Computed values

Ga4TeSe2S [P3m1], neutral tellurium-on-sulfur antisite (TeS), 32-atom host supercell by PBE+D4 -> computed largest energy gap near the Fermi level 0.484 eV, computed energy of the lowest unoccupied state relative to the highest occupied state 0.484 eV
NaLuSSe [I41md], neutral sodium-on-lutetium antisite (NaLu), 32-atom host supercell by PBE+rVV10L (remark: doubtful: the moment doesn't fit the electron count, so bands are partly filled on this k-mesh) -> computed largest energy gap near the Fermi level 1.926 eV, computed energy of the lowest unoccupied state relative to the highest occupied state 0.000 eV
Bi2Sb4Se3Te6, Sn substituting for Sb (site 1 of 2) in a sheet, 12.5% Sn by HSE06 (remark: doubtful: the k-mesh, or the interpolation on it, may be too coarse) -> computed largest energy gap near the Fermi level 0.658 eV, net spin magnetisation per cell 0.000 Bohr magnetons, maximum local spin moment 0.000 Bohr magnetons
aluminum tetraoxycarbide [Cmc21], nitrogen atom occupying an oxygen lattice site (NO) (site 3 of 3), 1 out of 16 by PBE0@PBE -> computed largest energy gap near the Fermi level 2.727 eV, computed energy of the lowest unoccupied state relative to the highest occupied state 2.725 eV, net spin magnetisation per cell 1 Bohr magnetons, maximum local spin moment 0.218 Bohr magnetons
Be4TeO7 [F-43m] by revPBE -> computed largest energy gap near the Fermi level 2.486 eV, computed energy of the lowest unoccupied state relative to the highest occupied state 1.003 eV
ordered Zn0.25Cd0.75O [P-43m], copper atom occupying a zinc lattice site (CuZn), 1 out of 4 by HSE06 -> computed largest energy gap near the Fermi level 0.865 eV, computed energy of the lowest unoccupied state relative to the highest occupied state 0.000 eV, net spin magnetisation per cell 1 Bohr magnetons, maximum local spin moment 0.640 Bohr magnetons; vs measured: undoped Zn0.25Cd0.75O (alloy, Fm-3m): optical gap = 2.8 eV
GeSn3O8 [P2/m], neutral Sn vacancy (site 1 of 2), 48-atom cell by r²SCAN -> computed largest energy gap near the Fermi level 1.214 eV, computed energy of the lowest unoccupied state relative to the highest occupied state 0.347 eV
Al2GaInN4 [P3m1], yttrium atom occupying an indium lattice site (YIn), 1 out of 4 by HSE06@PBE -> computed largest energy gap near the Fermi level 2.559 eV, computed energy of the lowest unoccupied state relative to the highest occupied state 2.559 eV
Zn2STe [R3m], Ga substituting for Zn (next to 3 S and 1 Te), 7.14% Ga by PBE0 (remark: doubtful: the moment doesn't fit the electron count, so bands are partly filled on this k-mesh) -> computed largest energy gap near the Fermi level 0.850 eV, computed energy of the lowest unoccupied state relative to the highest occupied state 0.000 eV, net spin magnetisation per cell 0.745 Bohr magnetons, maximum local spin moment 0.231 Bohr magnetons; vs measured: undoped ZnS0.5Te0.5 (alloy): band gap = 2.36 eV
LiAlO2 [P41212], Sn substituting for Al, 1 in 8 by WC -> computed largest energy gap near the Fermi level 2.874 eV, computed energy of the lowest unoccupied state relative to the highest occupied state 0.000 eV
GeC7 [P-43m], tin atom occupying a germanium lattice site (SnGe), 1 out of 8 by HSE06@PBE -> computed largest energy gap near the Fermi level 3.330 eV, computed energy of the lowest unoccupied state relative to the highest occupied state 3.330 eV
Zn3CdS2Se2 [P3m1] by r²SCAN -> computed largest energy gap near the Fermi level 1.290 eV, computed energy of the lowest unoccupied state relative to the highest occupied state 1.290 eV
SnSiGeO6 [P1], neutral oxygen vacancy (VO) (site 1 of 6), 27-atom host supercell by GGA-PBE -> computed largest energy gap near the Fermi level 2.803 eV, computed energy of the lowest unoccupied state relative to the highest occupied state 2.803 eV
Sn2CdMgO6 [R3], neutral magnesium-on-cadmium antisite (MgCd), 40-atom host supercell by HSE06@PBE -> computed largest energy gap near the Fermi level 3.210 eV, computed energy of the lowest unoccupied state relative to the highest occupied state 3.210 eV
SnZrSe4 [P-3m1] by r²SCAN -> computed largest energy gap near the Fermi level 0.634 eV, computed energy of the lowest unoccupied state relative to the highest occupied state 0.634 eV
elpasolite YNaRb2F6, zirconium atom occupying an yttrium lattice site (ZrY), 1 out of 4 by GGA-PBE (remark: doubtful: the moment doesn't fit the electron count, so bands are partly filled on this k-mesh) -> computed largest energy gap near the Fermi level 6.476 eV, computed energy of the lowest unoccupied state relative to the highest occupied state 0.000 eV